{"formula": "α-Sn", "sg": "Fd-3m", "xc": "rev-vdW-DF2", "near-Fermi-level density of states (DOS, window half-width ≈ 0.2 eV) [states/eV per atom]": 0.087, "polycrystalline shear modulus in the Voigt-Reuss-Hill approximation [GPa]": 20.03, "E_Hill [GPa]": 51.10, "single-crystal elastic constant C11 [GPa]": 56.38, "single-crystal elastic constant C12 [GPa]": 28.82, "single-crystal elastic constant C44 [GPa]": 25.73, "experiment": "C11 69 GPa (inelastic neutron scattering), C12 29.3 GPa (semiconducting form), C44 32 GPa (inelastic neutron scattering data); Sn (I41/amd): Young's modulus 50 GPa (293 K, annealed); Sn (β, I41/amd): shear modulus 18.4 GPa (293 K)"}
{"formula": "C3Ta2V", "sg": "Immm", "case": "+2.4% biaxial (100) strain at constant perpendicular cell length", "xc": "PBE", "near-Fermi-level density of states (DOS, window half-width ≈ 0.2 eV) [states/eV per atom]": 0.454}
{"formula": "Al2NbO8Ta", "sg": "Cm", "xc": "PBEsol", "remark": "without LO-TO splitting", "highest-frequency Γ mode without LO–TO splitting [cm^-1]": 935}
{"formula": "AgCdN", "sg": "P63/mmc", "xc": "PET-OMat-S (machine-learned potential)", "lowest optical-branch frequency at the BZ center (negative for an imaginary mode) [cm^-1]": -116.5}
{"formula": "tetragonal FeS", "xc": "LDA", "remark": "without LO-TO splitting", "highest-frequency Γ mode without LO–TO splitting [cm^-1]": 444}
{"formula": "BaSb2V", "sg": "I4/mmm", "xc": "PBEsol", "calculated density [g cm⁻³]": 6.348, "average distance from each atom to its closest neighbor [Å]": 2.968, "lattice parameter a [Å]": 4.225, "c-axis lattice parameter [Å]": 25.31, "average nearest-neighbor distance at the 4-coordinate V site [Å]": 2.712}
{"formula": "CoPt2Si6", "sg": "Immm", "xc": "LDA", "DOS at the Fermi level [states/eV per atom]": 0.155}
{"formula": "AlGa2InO6", "sg": "R3", "case": "uniaxial strain ε = -3% along [11-20]", "xc": "PBEsol", "electron band mass [m0]": 0.26}